First-principles data

At the DFT (PBEsol) level, GaAlPAs (R3m) shows a V/N of 21.5 Å³ per atom.
In experiments on unstrained InGaO3 (P63/mmc), the volume is 11.42 Å³/atom (diffraction). According to PET-OMat-S (machine-learned potential), monoclinic InGaO3 (C2/m) (-0.8% biaxial strain in the (001) plane) has a V/N of 12.7 Å³ per atom.